Formula, Symmetry, System, Theory, Result, measured
H8RuSr, "P2_1/m, #11", -, HSE06, computed least direct gap 3.79 eV, -
bismuth monobromide, "C2/m, #12", -, r²SCAN+D4, computed least direct gap 0.74 eV, -
CaMgSbBr, P-3m1, -, HSE06+D3, computed least direct gap 2.98 eV; density 3.84 g/cm³, -
C12A7, "P1, #1", -, r2SCAN, computed least direct gap 3.23 eV, "Ca12Al14O33 (C12A7, I-43d): band gap 7.0 eV"
calcium chloride iodide, "P3m1, #156", -, HSE06, computed least direct gap 5.17 eV, -
LiCaH3, Pm-3m, -, HSE06, computed least direct gap 3.57 eV, -
LiBeP, F-43m, -, HSE06, computed least direct gap 3.56 eV; density 2.04 g/cm³, "LiBeP (anti-PbFCl type, P4/nmm): density 1.98 g/cm³"
Pb3I2Cl4, P-3m1, -, HSE06, computed least direct gap 3.33 eV, -
As2BK3, "C2/c, #15", -, HSE06, computed least direct gap 2.40 eV, -
Ba3HfS5, "P4/mmm, #123", -, HSE06, computed least direct gap 1.78 eV, -
1T-PtSe2, P-3m1, -, HSE06, computed least direct gap 0.87 eV, -
sodium metaphosphate, "P2_1, #4", -, HSE06, computed least direct gap 7.36 eV, -
ordered Mg0.5Cd1.5F3, "R32, #155", -, HSE06, computed least direct gap 4.17 eV, -
ordered Hg0.5Cd0.5O, "C2/m, #12", -, HSE06, computed least direct gap 2.00 eV, -
BBe3F16K4Li3, "Cc, #9", -, HSE06, computed least direct gap 9.03 eV, -
tetradymite (Bi2STe2), -, -, HSE06, computed least direct gap 0.78 eV, "band gap 0.22 eV (polycrystal, from the Seebeck coefficient against temperature)"
AgRbSe, "Pnma, #62", -, HSE06, computed least direct gap 2.98 eV, -
ordered Cs0.75K0.25I, "Pm-3m, #221", -, r²SCAN+rVV10, computed least direct gap 4.32 eV, -
BaTi2O5, C2, -, r2SCAN, computed least direct gap 3.09 eV, -
Cs3NbS4, I-43m, -, HSE06, computed least direct gap 3.38 eV, -
PbHfO3, Pna21, -, r2SCAN, computed least direct gap 3.30 eV, "PbHfO3 (perovskite, Pbam): band gap 3.4 eV (optical measurement)"
TiGeO3, R-3, -, HSE06, computed least direct gap 2.54 eV, -
F4SrTl2, "P-3m1, #164", -, HSE06, computed least direct gap 4.65 eV, -
AlAuTe2, "I-42d, #122", no spin, r²SCAN+rVV10, computed least direct gap 0.77 eV, -